DFT results

Formula, Symmetry, System, Theory, Remark, Result, observed
cubic Ti4FeMnO8, "F-43m, No. 216", "(001) plane strained biaxially by +2%, remaining dimensions unchanged", DFT (PBEsol), -, magnetization M 0.4 μ_B/atom, -
cubic ZnPd, "Pm-3m, No. 221", keeping the AuZn lattice, PET-MAD-S 1.6 (machine-learned potential), -, C11 74.27 GPa; C12 75.44 GPa; C44 46.97 GPa, -
HfZrCl8, P2, +1.5% biaxial strain in the (001) plane, PBE+D3(BJ), -, maximum first-shell bond length around zirconium 2.682 Å; relative change in the (001) interplanar spacing -0.552 %, -
Sc3V3Bi2, Amm2, at 2 GPa, PET-OMat-S (machine-learned potential), -, volume 20 A^3/atom, -
monoclinic ZrSi5N8, "Pm, No. 6", -, GFN1-xTB (tight binding), doubtful, electron band mass 4.71 mₑ, -
tetragonal ordered Sn0.5Ge0.5, "I-4m2, No. 119", P = 2 GPa, DFT (PBE), -, calculated band gap 0.0 eV, -
rock-salt lutetium monosulfide, -, -, DFT (PBE), -, enthalpy of formation -1.9 eV atom⁻¹, "formation enthalpy = -416.6 kJ/mol, or -2.159 eV/atom (powder, 298 K, Knudsen effusion mass spectrometry with Gibbs-Duhem integration)"
rhombohedral AuCsF2, "R-3m, No. 166", -, r2SCAN+D3(BJ), doubtful, harmonic mean of the directional hole effective masses 2.335 mₑ, -
orthorhombic ordered Sn0.125Ge0.875, "Pmm2, No. 25", -, DFT (PBE), -, lattice constant a 4.153 Å; lattice parameter b 8.322 Å; unit-cell parameter c 5.876 Å; density 5.127 g/cm³; mean nearest-neighbour distance 2.519 Å, -
tetragonal Ga4PN2Sb, "I-42m, No. 121", -, PBE+D3(BJ), -, DOS within ~0.2 eV of EF 0.206 states/eV per atom; Voigt–Reuss–Hill shear modulus 34.94 GPa; isotropic Young's modulus in the Voigt–Reuss–Hill (VRH) scheme 93.30 GPa; C11 140.2 GPa; C12 68.56 GPa; C13 74.65 GPa, -
tetragonal Ru2SrAs2, "I4/mmm, No. 139", "uniaxially strained by -3% along [100], zero transverse strain", SevenNet-0 (machine-learned potential), -, strain energy per atom 7.716 meV/atom; stress along the uniaxial loading direction (positive for tension) -4.077 GPa, -
m-zirconium(IV) oxide, -, -4.5% biaxial strain parallel to (001), GW (G0W0@PBEsol), -, calculated band gap 5.6 eV, unstrained ZrO2 (P21/c): band gap = 5.5 eV
cubic ordered Cd0.5Zn0.5Ga2O4, "F-43m, No. 216", keeping the CdZnIn4O8 lattice, DFT (PBE), -, electron band mass 0.11 mₑ, -
ZrRuN2, R-3m, at 10 GPa, CHGNet 0.3.0 (machine-learned potential), -, volume 11 A^3/atom, -
cubic ordered Ge2.5Si0.5N4, "F-43m, No. 216", +1.5% uniaxial deformation along [001], PET-MAD-S 1.6 (machine-learned potential), -, strain energy per atom 2.079 meV/atom; stress along the uniaxial loading direction (positive for tension) 4.601 GPa, -
orthorhombic Pt2CoFe, "Cmmm, No. 65", under +3% shear between [001] and [010], DFT (PBEsol), -, magnetization M 1.4 μ_B/atom, -
rhombohedral RuAlLa2O6, "R-3, No. 148", -, DFT (PBEsol), doubtful: it includes the strain energy of another functional's geometry, enthalpy of formation -2.7 eV atom⁻¹, -
orthorhombic LiH2OCl, "Cmcm, No. 63", -, WC, -, lowest zone-centre optic mode frequency (negative when imaginary) 87.36 cm-1, -
monoclinic ordered Ge0.25Si0.75O2, "C2/m, No. 12", "(010) plane strained biaxially by +2%, remaining dimensions unchanged", DFT (PBE), -, harmonic mean of the directional hole effective masses 1.393 mₑ; strain energy per atom 9.487 meV/atom; mean in-plane normal stress in the tension-positive convention 8.566 GPa, -
hexagonal Ba3P, "P6_3/mcm, No. 193", -, DFT-LDA, -, volume 51 A^3/atom, -
WNbTe4, -, nanosheet, RPBE, doubtful: it includes the strain energy of another functional's geometry, enthalpy of formation -0.2 eV atom⁻¹, -
ordered ScSbSe0.5STe1.5, -, nanosheet, DFT (PBE), -, harmonic mean of the directional hole effective masses 0.641 mₑ, -
orthorhombic sodium wolframate (Na2WO4), "Cmcm, No. 63", -, DFT (PBE), -, harmonic mean of the directional hole effective masses 4.140 mₑ, -
orthorhombic ScBN2, "Pmm2, No. 25", keeping the GaBN2 lattice, rev-vdW-DF2, -, DOS within ~0.2 eV of EF 0.170 states/eV per atom, -